According to DFT (PBEsol), niobium dioxide in I4/mmm, no. 139 has a mean atomic volume of 13.3 Å³/atom. When NbO2 (I41/a) is measured, the volume is 11.59 Å³/atom (diffraction).